Simulation summary

SrZrO3 (space group Cmcm) was studied in HSE06 hybrid DFT, where its calculated Eg^dir equals 5.10 eV. cubic Mn2Ge3O8 (space group P4332) was studied in r²SCAN+U, where its calculated Eg^dir equals 2.74 eV and its bandgap calculated with spin–orbit coupling (SOC) equals 2.74 eV. Si2Se (space group Cmcm) was studied in r²SCANh, where its calculated Eg^dir equals 0.59 eV, its bandgap calculated with spin–orbit coupling (SOC) equals 0.58 eV, its crystal density equals 3.18 g/cm³ and its energy relative to competing phases equals 61 meV atom⁻¹. monoclinic SrCd3O4 (strontium cadmium oxide) (space group C2/m) was studied in HSE06 hybrid DFT, where its calculated Eg^dir equals 2.01 eV, its crystal density equals 7.29 g/cm³ and its energy relative to competing phases equals 10 meV atom⁻¹. alpha-bismuth tantalate was studied in r²SCAN0, where its calculated Eg^dir equals 5.65 eV, its bandgap calculated with spin–orbit coupling (SOC) equals 5.34 eV, its crystal density equals 9.21 g/cm³ and its energy relative to competing phases equals -43 meV atom⁻¹. When BiTaO4 (P-1) is measured, the band gap is 2.77 eV (powder, UV-visible diffuse reflectance). When BiTaO4 (phase not stated) is measured, the density is 9.149 g/cm³ (from XRD lattice parameters). chalcopyrite magnesium silicon arsenide (space group I-42d) was studied in HSE06 hybrid DFT, where its calculated Eg^dir equals 1.80 eV and its bandgap calculated with spin–orbit coupling (SOC) equals 1.75 eV. When it is measured, the band gap is 1.83 eV and the optical gap is 1.83 eV (at an unstated temperature). Within HSE06 hybrid DFT, monoclinic SrGeO3 (strontium germanate) (space group P21/c) is found to have a calculated Eg^dir of 5.19 eV. In the lab, SrGeO3 (cubic perovskite, Pm-3m) shows a smallest direct gap of 3.5 eV. Within HSE06 hybrid DFT, rhombohedral Rb4SrCl6 (rubidium strontium chloride) (space group R-3c) is found to have a calculated Eg^dir of 6.40 eV. Within HSE06+D3, CdGa2Se2S2 (space group C2) is found to have a calculated Eg^dir of 2.85 eV, a bandgap calculated with spin–orbit coupling (SOC) of 2.79 eV, a crystal density of 4.83 g/cm³ and an energy relative to competing phases of 3 meV atom⁻¹. In experiments on CdGa2Se2S2 (phase not stated), the band gap is 2.67 eV (300 K, direct, absorption). orthorhombic Cs2NaAlP2 (cesium sodium aluminum phosphide) (space group Ibam) was studied in HSE06 hybrid DFT, where its calculated Eg^dir equals 2.51 eV and its bandgap calculated with spin–orbit coupling (SOC) equals 2.25 eV. tetragonal Mg2HgZnS4 (magnesium mercury zinc sulfide) (space group I-42m) was studied in HSE06 hybrid DFT, where its calculated Eg^dir equals 2.83 eV and its bandgap calculated with spin–orbit coupling (SOC) equals 2.81 eV. Within HSE06 hybrid DFT, rhombohedral Y3MoO6 (yttrium molybdenum oxide) (space group R-3) is found to have a calculated Eg^dir of 3.24 eV, a bandgap calculated with spin–orbit coupling (SOC) of 3.17 eV and a crystal density of 5.43 g/cm³. Within HSE06 hybrid DFT, CdSnGeAsP (space group P1) is found to have a calculated Eg^dir of 0.65 eV and a bandgap calculated with spin–orbit coupling (SOC) of 0.60 eV. trigonal Li2Zn2Mo2O9 (lithium zinc molybdenum oxide) (space group P-3c1) was studied in HSE06 hybrid DFT, where its calculated Eg^dir equals 3.74 eV, its bandgap calculated with spin–orbit coupling (SOC) equals 3.73 eV, its crystal density equals 4.92 g/cm³ and its energy relative to competing phases equals 67 meV atom⁻¹. Within HSE06 hybrid DFT, ErGaF6 (space group Fm-3m) (remark: 4f levels left out) is found to have a calculated Eg^dir of 9.02 eV and a bandgap calculated with spin–orbit coupling (SOC) of 9.01 eV. cubic BeTiF6 (beryllium titanium fluoride) (space group Fm-3m) (NM calculation) was studied in PBE0, where its calculated Eg^dir equals 7.30 eV and its crystal density equals 3.02 g/cm³. Within HSE06 hybrid DFT, zircon thorium germanate is found to have a calculated Eg^dir of 6.01 eV, a crystal density of 7.13 g/cm³ and an energy relative to competing phases of -33 meV atom⁻¹. As measured, it has a density of 7.08 g/cm³ (zircon (β), directly measured density). luzonite-type Ga3AlAs4 was studied in HSE06 hybrid DFT, where its calculated Eg^dir equals 1.75 eV. When Ga0.75Al0.25As (alloy, F-43m) is measured, the band gap is 1.81 eV (film, 300 K, direct, reflectivity). Within HSE06 hybrid DFT, orthorhombic Y3AlS6 (yttrium aluminum sulfide) (space group Cmc21) is found to have a calculated Eg^dir of 3.21 eV. Within HSE06 hybrid DFT, monoclinic MgSnF4 (magnesium tin fluoride) (space group C2) is found to have a calculated Eg^dir of 4.49 eV. Within HSE06 hybrid DFT, orthorhombic Zn3TeS2 (space group Cmc21) is found to have a calculated Eg^dir of 2.85 eV, a crystal density of 4.74 g/cm³ and an energy relative to competing phases of 35 meV atom⁻¹. Within HSE06 hybrid DFT, triclinic MnGa3(NO2)4(NO3)16 (space group P1) is found to have a calculated Eg^dir of 3.19 eV. rhombohedral KScO2 (potassium scandium oxide) (space group R-3m) was studied in HSE06 hybrid DFT, where its calculated Eg^dir equals 5.89 eV. orthorhombic SrCaGe (strontium calcium germanide) (space group Pnma) was studied in HSE06 hybrid DFT, where its calculated Eg^dir equals 0.88 eV and its bandgap calculated with spin–orbit coupling (SOC) equals 0.86 eV.